Simulation summary

We ran r²SCANh on La4FeSb2S10 (Pbcm) (geometry optimized with r2SCAN) and found that its computed lowest direct bandgap is 1.54 eV. When halite (NaCl) is calculated with DFT-HSE06, the computed lowest direct bandgap is 6.45 eV. Experimentally, it has a band gap of 8.6 eV (NaCl structure). We ran DFT-HSE06 on CuNb3O8 (P21/c) and found that its computed lowest direct bandgap is 2.15 eV. In the lab, it shows a smallest direct gap of 1.45 eV (powder, optical absorption edge). When otavite (CdCO3) (R-3c) is calculated with PBE+D3, the computed lowest direct bandgap is 3.72 eV. We ran CAM-B3LYP on TbScO3 (Pnma) (geometry optimized with r2SCAN) (remark: 4f levels left out) and found that its computed lowest direct bandgap is 9.58 eV. Experimentally, TbScO3 (Pnma) has a band gap of 5.61 eV (film, ellipsometry). We ran r²SCAN0 on Li2MoO3(TeO3) (P21/c) (geometry optimized with r2SCAN) and found that its computed lowest direct bandgap is 5.32 eV. When cotunnite-type PbBr2 is calculated with optB86b-vdW, the computed lowest direct bandgap is 3.15 eV. In the lab, PbBr2 (Pnma) shows an optical gap of 3.97 eV (8 K, polarized reflectance). When zinc blende InAs (F-43m) (r2SCAN+rVV10 optimized structure) is calculated with QSGW with the vertex, the computed lowest direct bandgap is 0.45 eV. When it is measured, the band gap is 0.35 eV (bulk). We ran vdW-DF2 on beta-MgMoO4 (C2/m) and found that its computed lowest direct bandgap is 3.48 eV. In experiments on MgMoO4 (C2/m), the optical gap is 4.97 eV (the energy at which the edge's Urbach tails converge, from 100 to 500 K, by optical absorption, on a single crystal). When CaV2O6 (C2/m) (on the r2SCAN structure) is calculated with DFT-HSE06 (remark: it relaxed far from the starting structure), the computed lowest direct bandgap is 4.53 eV. We ran r²SCANh on zincochromite (ZnCr2O4) and found that its computed lowest direct bandgap is 4.04 eV. When Bi2I4O13 (P212121) is calculated with vdW-DF-cx, the computed lowest direct bandgap is 2.79 eV. We ran HSEsol on monoclinic Ga2O3 and found that its computed lowest direct bandgap is 4.29 eV. Experiment gives it a smallest direct gap of 4.9 eV (β, ARPES). When greenockite (CdS) is calculated with DFT-PBE, the computed lowest direct bandgap is 1.11 eV. As measured, CdS (P63mc) has a band gap of 2.42 eV. When rhombohedral B4C (geometry optimized with r2SCAN) is calculated with QSGW with the vertex, the computed lowest direct bandgap is 2.74 eV. Experimentally, it has a band gap of 2.09 eV (optical measurements). When pseudo-hollandite TlCr5Se8 is calculated with revTPSS, the computed lowest direct bandgap is 0.74 eV.